compound  symmetry  system  theory  calculated smallest valence-to-conduction band gap at the same k-point [eV]  expt.
SiO2  C2/c  (001) in-plane biaxial strain of -0.75%  PBEsol  6.127  unstrained SiO2 (P42/mnm): optical gap = 8.75 eV (single crystal, 290 K, optical absorption threshold)